DFT results

| Compound | Space group | System | Theory | Result | measured |
|---|---|---|---|---|---|
| InGa3N4 | P3m1 | - | rSCAN | theoretical Eg 1.11 eV | In0.25Ga0.75N (alloy, wurtzite, P63mc): band gap = 2.71 eV (film, spectroscopic ellipsometry) |
| Zr2Pd3AlCl2 | I-4m2 | - | DFT (LDA) | density of states N(E) averaged over approximately EF ± 0.2 eV 0.553 states/eV per atom | - |
| ordered Cs0.5K0.5Cl | R-3m | 6 GPa | DFT-PBEsol | lattice parameter along the a axis 4.188 Å; D_calc 3.539 g cm⁻³; mean nearest-neighbour distance 2.996 Å; minimum first-shell distance around Cs 3.205 Å; longest Cs–neighbour distance in the first coordination sphere 3.205 Å; relative volume change -19.69 % | - |
| Sb2Se2Te | R-3m | - | HSEsol | theoretical Eg^dir 0.692 eV | - |